Calculated properties

Ca3Cl3Sb [Pm-3m] | HSE06@PBE | calculated bandgap energy 2.76 eV
Al2BGaN4 [I-42m], under biaxial strain of +1.6% in the (100) plane | HSE06@PBE | calculated bandgap energy 4.30 eV
C2SiTi [P-4m2] | DFT (r2SCAN) | calculated bandgap energy 0.83 eV
Al2Ge2La [P-3m1] | WC | calculated bandgap energy 0.00 eV [measured: band gap = 0 eV (a metal, no gap)]
AlIrRuTi [F-43m] | SCAN | calculated bandgap energy 0.44 eV
rock-salt tantalum monocarbide [Fm-3m], under uniaxial strain of +3.6% in the [001] direction | DFT (r2SCAN) | calculated bandgap energy 0.00 eV
cubic rubidium sulphide | GW (G0W0@PBE) | calculated bandgap energy 3.55 eV
boron subphosphide [R-3m] | hybrid DFT (HSE06) | calculated bandgap energy 3.49 eV [measured: band gap = 3.3 eV (boron carbide type, 300 K, indirect, E perpendicular to c, optical absorption)]
ordered In0.5Al0.5P [P-4m2], using the GaAlP2 cell parameters | HSE06@PBE | calculated bandgap energy 1.95 eV [measured: In0.5Al0.5P (alloy, F-43m): smallest direct gap = 2.61 eV (film, 6e+17 carriers per cm³, p-type cladding layer in laser structure, photoreflectance)]
rock-salt calcium sulphide [Fm-3m], under biaxial strain of +1.6% in the (111) plane | hybrid DFT (HSE06) | calculated bandgap energy 3.31 eV [measured: unstrained CaS (Fm-3m): band gap = 4.4 eV (indirect)]
AlCoCu2 [P4/mmm] | DFT (LDA) | calculated bandgap energy 0.00 eV
MgPSn [P4/nmm] | hybrid DFT (HSE06) | calculated bandgap energy 0.00 eV
α-beryllium sulphate | hybrid DFT (HSE06) | calculated bandgap energy 9.04 eV
KLaS2 [R-3m], +4.5% biaxial strain in the (0001) plane, other dimensions held | HSE06@PBE | calculated bandgap energy 3.75 eV [measured: KLaS2 (R-3m): optical gap = 3.82 eV (at room temperature, from the photoluminescence excitation spectrum, on a lightly Eu-doped single crystal)]
RuPtAgGa [F-43m], on the lattice of RuPtAgAl | DFT-PBEsol | calculated bandgap energy 0.00 eV
hawleyite (cadmium(II) sulfide), under biaxial strain of +0.75% in the (110) plane | DFT-PBEsol | calculated bandgap energy 0.96 eV [measured: unstrained CdS (sphalerite, F-43m): band gap = 2.42 eV (298 K)]